Simulation summary

Within PET-MAD-S 1.6+D3(BJ) (machine-learned potential), Cs$_{2}$FI (space group P4/mbm) is found to have a modulus of rigidity (Hill average) of 6.77 GPa, a polycrystalline Young's modulus (Hill) of 17.34 GPa, an elastic stiffness coefficient c$_{11}$ of 20.44 GPa, an elastic stiffness coefficient c$_{12}$ of 8.63 GPa, an elastic stiffness coefficient c$_{13}$ of 6.63 GPa and an elastic stiffness coefficient c$_{33}$ of 36.04 GPa.

zinc-blende CdTe (space group F-43m) was studied in bond-order (force field), where its volume per atom equals 34.1 A^3/atom. As measured, it has a volume of 34.01 Å³/atom (diffraction).

Within PET-MAD-S 1.6 (machine-learned potential), the mercury zinc telluride Hg$_{2}$ZnTe$_{3}$ (space group Cc) is found to have a Debye characteristic temperature from elastic data of 156.4 K.

Si incorporated on the Ga sublattice (SiGa) (site 2 of 3) in ordered Ga$_{0.75}$Al$_{0.25}$P (space group P3m1) (8.33% Si-doped) was studied in DFT-PBEsol, where its cell parameter a equals 3.848 Å, its lattice constant c equals 12.53 Å, its average distance from the dopant site to its 4 nearest neighbors equals 2.285 Å and its lattice volume change on a per-atom basis equals -0.402 %.

Within HSEsol, a (001)-oriented rock salt lead sulphide surface (thickness t = 14.7 Å) is found to have a conduction band minimum below the vacuum level of 3.49 eV. As measured, PbS (Fm-3m) has an electron affinity of 4.6 eV (300 K).

Within DFT-PBE, chalcopyrite zinc germanium diarsenide (space group I$\bar{4}$2d) is found to have a calculated highest occupied to lowest unoccupied eigenvalue gap of 0.028 eV.

Within DFT-r2SCAN, a two-dimensional structure of ordered AsSbBr$_{1.5}$Cl$_{1.5}$I$_{3}$ is found to have a calculated E$_{g}$ of 3.13 eV.

a (100)-oriented hafnium dioxide surface (space group P4$_{2}$/nmc) (thickness t = 5.4 Å) was studied in PW91 (remark: doubtful: it includes the strain energy of another functional's geometry), where its E$_{surf}$ equals 1.90 J/m2.

Within DFT (LDA), SnSi$_{7}$Ge$_{3}$C$_{5}$ (space group Cm) is found to have a volume per atom of 14.0 A^3/atom.

Within DFT (LDA), a sheet of GeTe (space group Ibam) (1 layer) is found to have an energy of cleavage of 0.13 J/m2.

A two-dimensional structure of 3R-molybdenum(IV) selenide (3-layer) was studied in TPSS (remark: doubtful), where its ionization potential (IP) equals 5.03 eV.

Within LDA+U, Al incorporated on the Mg sublattice (AlMg) (site 3 of 4) in magnesium zinc oxide Mg$_{2}$ZnO$_{3}$ (space group P3m1) (25% Al-doped) (remark: doubtful) is found to have a calculated largest gap near E$_{F}$ of 1.403 eV.

Within DFT-HSE06, the lanthanum yttrium tantalum oxide La$_{3}$Y$_{3}$Ta$_{2}$O$_{14}$ (space group Pm) is found to have a calculated E$_{g}$ of 5.07 eV.

A neutral missing As atom (VAs) (next to 1 Al and 3 Ga) in ordered Ga$_{0.5}$Al$_{0.5}$As (space group P3m1) (+2.4% biaxial strain in the (0001) plane, 32-atom supercell) was studied in DFT-PBE, where its average nearest-neighbor outward relaxation at the defect site equals -0.117 Å and its largest displacement of a host atom equals 0.444 Å.

P incorporated on the O sublattice (PO) (next to 2 Nb) in zirconium niobium oxide ZrNbO$_{4}$ (space group P$\bar{4}$m2) (sublattice concentration 1/16) was studied in PW91, where its electronic density of states near the Fermi level (within about 0.4 eV) equals 0.283 states/eV per atom.

Within PET-OMAD-S (machine-learned potential), ordered Sn$_{0.5}$Si$_{0.5}$C (space group R3m) is found to have a compression modulus of 163 GPa.